Calculated properties

| compound | space group | system | observed | theory | result |
|---|---|---|---|---|---|
| Ni2Ga2Al | P-3m1 | +1% biaxial strain in the (0001) plane | - | PET-OMAD-S (machine-learned potential) | ΔE vs. the undeformed cell 2.287 meV atom⁻¹; mean in-plane stress (negative in compression) 2.662 GPa |
| Li2RaGeSe4 | I-42m | +1.6% biaxial strain in the (001) plane | - | HSE06 | theoretical minimum direct band gap 2.417 eV; ΔE vs. the undeformed cell 2.697 meV atom⁻¹; mean in-plane stress (negative in compression) 0.992 GPa |
| TiNiC | P-62m | - | - | SevenNet-l3i5 (machine-learned potential) | heat of formation -0.34 eV/atom |
| MgZr2Sn | P4/mmm | - | - | PBEsol | theoretical band gap 0.00 eV |
| Ba2Rh4Ge2AsP | Amm2 | - | - | PBEsol | bulk modulus B_0 82 GPa |
| WZ InAs | - | -0.8% uniaxial strain along [0001] | unstrained InAs (F-43m): volume 27.79 Å³/atom (diffraction) | LAK | average volume per atom 29.9 Å³/atom |
| Zr3RuCd2 | P4/mmm | - | - | PBEsol+SOC | mean density of states in a window of roughly ±0.2 eV centred on E_F 0.866 states/eV per atom |
| SnHf3CGe3 | P3m1 | on the lattice of SnPb3CGe3 | - | r2SCAN | mean density of states in a window of roughly ±0.2 eV centred on E_F 0.228 states/eV per atom |
| PdBaAs | P-6m2 | - | - | PET-OMAD-S (machine-learned potential) | bulk modulus B_0 61 GPa |
| Mg2PtPd | Cmmm | - | - | WC | mean density of states in a window of roughly ±0.2 eV centred on E_F 0.230 states/eV per atom; average Fermi velocity 9.888 10⁵ m/s |
| RhAl2 | Cmcm | - | - | HSE12s | average volume per atom 13.9 Å³/atom |
| Ti3RePt2 | P4/mmm | - | - | PBEsol | elastic modulus C33 332.1 GPa; elastic modulus C44 80.13 GPa; Hill-averaged Poisson ratio 0.358; polycrystalline longitudinal sound velocity 4.880 km s⁻¹; transverse wave speed c_T in a polycrystalline solid 2.296 km s⁻¹; elastic-constant Debye temperature T_D 311.3 K |